tetragonal Pd₅CuIn₄ (P4/mmm) / HSE06 / theoretical band gap Eg 0.00 eV
tetragonal Ti₂Ir₂In (P4/mbm), neutral Ir vacancy defect, supercell of 40 atoms / r²SCAN+SOC / mean density of states in a window of roughly ±0.4 eV centred on EF 0.594 states/eV per atom
orthorhombic CrPd₅Au₆ (001) surface (Immm), 17.9 Å slab / PBEsol (remark: not the ground state) / vacuum work function 5.29 eV
GdRu3B2 (P6/mmm), neutral Gd vacancy, 36-atom cell / PBEsol / mean density of states in a window of roughly ±0.4 eV centred on EF 0.826 states/eV per atom / DOS spin polarization near EF 4.80 % / total spin moment ms of the cell 33.17 μB / highest spin moment of any atom 7.003 μB
orthorhombic Y₂AuZn₃Ga₄ (C222), substitutional Ge impurity at the Ga site (site 1 of 3), substitution level 1/12 / r2SCAN / unit-cell parameter a 5.880 Å / lattice constant b 5.883 Å / lattice parameter c 10.61 Å / ⟨d⟩ from the doped site to its 4 NNs 2.546 Å / volumetric strain based on volume per atom 0.265 %
tetragonal Ca₂Ir₄ZnSi₃ (P4̄m2), substitutional Al impurity at the Si site (4-fold site), substitution level 1/9 / r²SCAN-L (remark: doubtful: it includes the strain energy of another functional's geometry) / ΔE_sub -0.29 eV
tetragonal Sr₂CoWO₆ / HISS (remark: not the ground state) / highest spin moment of any atom 2.702 μB; vs experiment: Sr2CoWO6 (P21/c): ordered moment 2.35 μB (powder, for Co, 4 K, neutron diffraction)
rhombohedral KNaBeGeCl₆ (R3) / r2SCAN / elastic-constant Debye temperature TD 166.3 K